DFT results

Task: estimate the M06-SX result for sodium hydrogen fluoride (space group Pnnm).
Answer: calculated maximum bandgap in the neighbourhood of the Fermi energy 9.819 eV and calculated energy of the lowest unoccupied state relative to the highest occupied state 9.819 eV

Q: What does DFT (PBEsol) give for the (110) facet of Co2NiAg (space group P4mm) (slab thickness = 5.5 Å)?
A: The density of states within about 0.2 eV of the Fermi energy is 1.116 states/eV per atom, the degree of spin polarisation around E_F is -72.26 % and the maximum site-projected spin moment is 1.839 μ_B.

Q: What does r2SCAN meta-GGA give for NaBaSrO6I (space group F-43m) (remark: doubtful)?
A: The hole effective mass (harmonic mean over directions) is 1.552 m_0.

Q: What does DFT (PBEsol) give for tetragonal spinel ZnV2O4?
A: The unit-cell edge length a is 5.839 angstrom and the unit-cell parameter c is 8.382 angstrom.
When it is measured, a = 5.953, c = 8.374 Å (1.8 K, neutron powder diffraction).